First-principles data

With r²SCAN, we obtain for stannite-type Cu2HgGeS4 ([110] axis strained uniaxially by +0.75%) a strain energy Es of 0.259 meV per atom and a uniaxial stress (+ tensile, − compressive) of 0.658 GPa. Calculations on SnGeSe2 [No. 31] (under biaxial strain of -0.75% in the (010) plane) with HSE yield a calculated smallest direct gap of 1.147 eV. With r²SCAN, we obtain for Rb5AgTe3 [No. 189] (P = 2 GPa) a CBM effective mass of 0.27 mₑ. Calculations on Sn3Si5 [No. 215] ([111] axis strained uniaxially by +1.2%) with GGA-PBEsol yield a lattice parameter along the a axis of 5.863 Å, a ρ_calc of 4.092 g/cc, a mean nearest-neighbour distance of 2.472 Å, a d_min(Si–first shell) of 2.403 Å, a maximum distance from Si to its first-shell neighbors of 2.596 Å and an average strain perpendicular to the loading direction of -0.233 %. Calculations on Ca3GeS [No. 221] with AM05 (remark: doubtful: so small a gap may close between the k-points) yield a calculated Eg of 0.0 eV. Calculations on Ag2ScAlO4 [No. 164] with SevenNet-0 (machine-learned potential) yield a Voigt–Reuss–Hill shear modulus of 39.52 GPa, a Hill Young's modulus EH of 107.6 GPa, a C11 of 193.6 GPa, a C12 of 77.20 GPa, a C13 of 75.63 GPa and a C33 of 360.8 GPa. With LDA, we obtain for Ag3In3SnSb [No. 6] a formation energy per atom of 0.0 eV atom⁻¹. Calculations on CrTaN2 [No. 123] (ferromagnetic order) with GGA-PBE yield a magnetization M of 0.6 μB per atom. With LDA, we obtain for Hf2TiS6 [No. 12] a volume per atom of 20 A^3/atom. With HSE06@PBE, we obtain for rock-salt magnesium oxide (under biaxial strain of +0.8% in the (111) plane) a calculated Eg of 6.1 eV. As measured, unstrained MgO (Fm-3m) has a band gap of 7.8 eV. With GLLB-SC, we obtain for Mg2Zn2S3Se [No. 156] a direction-averaged hole mass mh (harmonic mean) of 0.486 mₑ. Calculations on WS3 (tungsten trisulfide) [No. 221] with optB88-vdW (remark: doubtful) yield a lowest ω_opt(Γ) (< 0 if imaginary) of -41.97 cm-1. Calculations on In3As2Sb [No. 156] with GGA-PBEsol yield a C44 of 21.00 GPa, a polycrystalline Poisson's ratio ν (Hill average) of 0.298, a Vickers hardness predicted by an empirical model of 3.531 GPa, a longitudinal acoustic velocity (polycrystalline average) of 3.802 km s⁻¹, a transverse sound velocity vt of the polycrystalline aggregate of 2.040 km s⁻¹ and a Debye temperature derived from elastic moduli of 217.4 K. With r²SCAN, we obtain for Ti3IrSi4 [No. 6] (under biaxial strain of +0.5% in the (001) plane) a maximum distance from Ir to its first-shell neighbors of 2.666 Å and a strain along the (001) plane normal of -0.581 %. With RPBE, we obtain for WCrO4 [Cmmm] (+1% uniaxial strain along [001]) a magnetization M of 0.0 μB per atom. Calculations on InAlN2 [No. 156] with GW (G0W0@PBE) yield a calculated Eg of 1.9 eV. In the lab, Al0.5In0.5N (alloy, wurtzite, P63mc) shows an optical gap of 2.56 eV (film, sputtered on sapphire, degenerate n-type 10^20-10^21 cm-3, Burstein-Moss shifted). Calculations on Cu2InAlO4 [P-3m1] (on the lattice of Cu2GaAlO4) with vdW-DF-C09 yield a calculated Eg of 0.8 eV. With GGA-PBEsol, we obtain for Ga4Al4P3As5 [No. 6] ([010] axis strained uniaxially by -0.8%) a maximum distance from P to its first-shell neighbors of 2.387 Å and an average strain perpendicular to the loading direction of 0.189 %. Calculations on α-germanium nitride (under biaxial strain of -0.8% in the (0001) plane) with r²SCAN yield a strain energy Es of 1.886 meV per atom and an average in-plane stress (tensile positive) of -3.059 GPa. With r²SCAN, we obtain for BaCu2O2 [No. 141] (under biaxial strain of -3% in the (100) plane) a direction-averaged hole mass mh (harmonic mean) of 0.841 mₑ, a strain energy Es of 15.59 meV per atom and an average in-plane stress (tensile positive) of -5.137 GPa. Calculations on Sc4InN5 [R-3m] (+0.5% uniaxial strain along [11-20]) with LDA yield a direction-averaged hole mass mh (harmonic mean) of 0.377 mₑ, a strain energy Es of 0.303 meV per atom and a uniaxial stress (+ tensile, − compressive) of 1.927 GPa. Calculations on Co2Ni2PbGe [No. 156] (P = 5 GPa) with LDA yield a near-Fermi-level density of states (DOS, window half-width ≈ 0.2 eV) of 0.863 states/eV per atom. Calculations on TaV2MoCN3 [No. 156] ((0001) plane strained biaxially by +2.4%, remaining dimensions unchanged) with GGA-PBEsol (remark: doubtful: it includes the strain energy of another functional's geometry) yield a strain energy Es of 44.49 meV per atom. With GGA-PBE, we obtain for Cs4HFBr2 [Cmmm] (remark: doubtful) a direction-averaged hole mass mh (harmonic mean) of 6.626 mₑ. Calculations on ZrS3 (zirconium trisulfide) [No. 11] (under biaxial strain of +1% in the (001) plane) with rVV10 yield a volume per atom of 22 A^3/atom. With GGA-PBEsol, we obtain for WTeMoO9 [No. 156] (sheared by +4.5% between the [0001] and [1-100] axes) a mean nearest-neighbour distance of 1.844 Å, a d_min(W–first shell) of 1.840 Å and a maximum distance from W to its first-shell neighbors of 1.968 Å. Calculations on Y4AlN5 [No. 12] with MACE-MPA-0 (machine-learned potential) yield a lowest ω_opt(Γ) (< 0 if imaginary) of -165.1 cm-1. With LDA, we obtain for PtCuSn2 [No. 58] (under biaxial strain of -3% in the (001) plane) a near-Fermi-level density of states (DOS, window half-width ≈ 0.2 eV) of 0.408 states/eV per atom. With LDA, we obtain for W2Ni [No. 225] a near-Fermi-level density of states (DOS, window half-width ≈ 0.2 eV) of 1.216 states/eV per atom, a mean magnitude of the group velocity on the Fermi surface of 4.005 10⁵ m/s, a C11 of 314.3 GPa, a C12 of 244.7 GPa and a C44 of -67.84 GPa. Calculations on GaB5As6 [No. 25] with HSE06@PBE yield a calculated Eg of 1.0 eV. Calculations on t-tellurium (under biaxial strain of +1.6% in the (0001) plane) with rev-vdW-DF2 yield a volume per atom of 34 A^3/atom. When unstrained Te (P3221) is measured, the volume is 33.77 Å³/atom (diffraction). With GLLB-SC, we obtain for NaAlTe2 [No. 140] ((001) plane strained biaxially by -1.5%, remaining dimensions unchanged) a calculated smallest direct gap of 2.626 eV.